* MgLaZnIn2 [I-4m2], (100) surface, 9.0 Å film: DFT-HSE06 electron work function 3.23 eV
* Ga2Ni4La3 [No. 12], (010) slab, 4.2 Å thick film: vdW-DF2 density of states within about 0.2 eV of the Fermi energy 0.841 states/eV per atom
* Ag3Au3Mg2 [No. 71], (100) slab, 9.6 Å thick film: DFT-r2SCAN average nearest-neighbor distance ⟨dNN⟩ 2.767 Å, slab thickness between the outermost nuclei 7.574 Å, shortest nearest-neighbor distance 2.687 Å
* AgHfSc [No. 62]: DFT-PBEsol cell volume per atom 20.1 Å3/atom
* Sn3PtS7Te [R3m], Nb substituting for Pt, 1 in 4: DFT-PBEsol substitution energy -1.28 eV
* Ir2BaBAs [No. 107]: PET-OMAD-S (machine-learned potential) heat of formation -0.54 eV/atom
* Ag3Pt [No. 221], Au(Ag) center, 1 out of 24: OFR2 (remark: doubtful: it includes the strain energy of another functional's geometry) substitution energy -0.10 eV
* NbVO4 [No. 13], (001) slab, 10.0 Å thick film: DFT (LDA) density of states within about 0.2 eV of the Fermi energy 0.579 states/eV per atom, spin polarisation in the vicinity of the Fermi level 99.95 %, largest atomic spin magnetic moment 1.688 μ_B
* GaCrF4 [No. 15], Zn(Ga) center, 1 out of 6: DFT-r2SCAN (remark: doubtful) substitution energy 0.76 eV
* AlAg8 [No. 139], (100) slab, 4.3 Å thick film: HISS (remark: doubtful) electron work function 4.06 eV
* Ag2ClBr [Fmm2], (100) surface, 16.8 Å film: DFT-HSE06 calculated lowest direct bandgap 2.901 eV
* ZnAt2 [I-42d], neutral O interstitial, 30-atom cell: revPBE0 calculated maximum gap around the Fermi energy 3.072 eV, calculated ε(lowest unoccupied) − ε(highest occupied) 3.072 eV
* PdPt2Ti2 [No. 127]: HISS+SOC calculated E_gap 0.00 eV
* La3ScO [R-3m], S substituting for O, 1 in 7: DFT-r2SCAN a 7.344 Å, c-axis lattice parameter 9.001 Å, doped-site bond distance d_avg, averaged over the 6 nearest neighbours 2.799 Å, volumetric strain based on volume per atom 3.878 %
* α-MoNiO4: GW (G0W0 from r2SCAN) calculated maximum gap around the Fermi energy 3.754 eV, calculated ε(lowest unoccupied) − ε(highest occupied) 3.754 eV [experiment: optical gap 2.81 eV (powder, UV-Vis diffuse reflectance)]
* ZrTa3C4 [Pmmm], neutral Ta vacancy (site 2 of 2), 32-atom cell: r2SCAN+SOC density of states within about 0.4 eV of the Fermi energy 0.240 states/eV per atom
* GaAlHgTe2Se2 [No. 1]: DFT-PBEsol heat of formation -0.44 eV/atom
* CdBeSe2 [No. 33], (100) slab, 6.7 Å thick film: DFT-HSE06 average nearest-neighbor distance ⟨dNN⟩ 2.267 Å, slab thickness between the outermost nuclei 5.112 Å, shortest nearest-neighbor distance 2.110 Å
* Ag3Au2 [No. 139], Cd(Ag) center (next to 8 Ag and 4 Au), 1 out of 15: MACE-MPA-0 (machine-learned potential) substitution energy -0.27 eV
* Ti3Nb2HfC6 [No. 12], Cl(C) center (site 2 of 2), 1 out of 18: MACE-MPA-0 (machine-learned potential) substitution energy 1.10 eV
* Zn4CdMg3S8 [No. 156], Cd(Zn)^{0} center (site 4 of 4), 64-atom simulation cell, with respect to the elemental phases: DFT (LDA) (remark: doubtful: it includes the strain energy of another functional's geometry) formation energy 0.39 eV
* ZnSr2PAs, slab cut parallel to the (100) plane, about 14 Å thick, orientation given in the ordered crystal's axes, with bismuth in place of the outermost phosphorus: HSE12+SOC calculated E_gap 0.00 eV
* Al2CoTa [No. 123]: DFT-PBEsol density of states within about 0.4 eV of the Fermi energy 0.452 states/eV per atom
* AlGa2LaMg [No. 119], (100) slab, 8.6 Å thick film: MACE-MPA-0 (machine-learned potential) surface energy γ 0.96 J m-2
* NbNO [No. 12]: HSE06@PBE calculated E_gap 2.94 eV [experiment: NbNO (P21/c): optical gap 2.1 eV (at an unstated temperature, on a film)]
* In3Y9O2 [No. 164], Pb(In) center (site 1 of 2), 1 out of 6: r2SCAN+SOC density of states within about 0.4 eV of the Fermi energy 0.810 states/eV per atom
* Ga4PtIr3Sr2 [No. 115]: r2SCAN+D3(BJ) density of states within about 0.4 eV of the Fermi energy 0.348 states/eV per atom
* Ir3YB2 [No. 191], S(B) center, 1 out of 12: vdW-DF-C09 density of states within about 0.4 eV of the Fermi energy 0.334 states/eV per atom
* In5P2As2Sb [Cm]: MACE-MPA-0 (machine-learned potential) heat of formation -0.20 eV/atom
* full-Heusler Co2FeGe: r2SCAN+rVV10 (remark: doubtful) spin polarisation in the vicinity of the Fermi level 18.37 %
* half-Heusler NiZrGe: rVV10 calculated E_gap 0.70 eV
* TiNbWAl [F-43m], (110) surface, 4.5 Å film: PET-OMat-S (machine-learned potential) surface energy γ 2.04 J m-2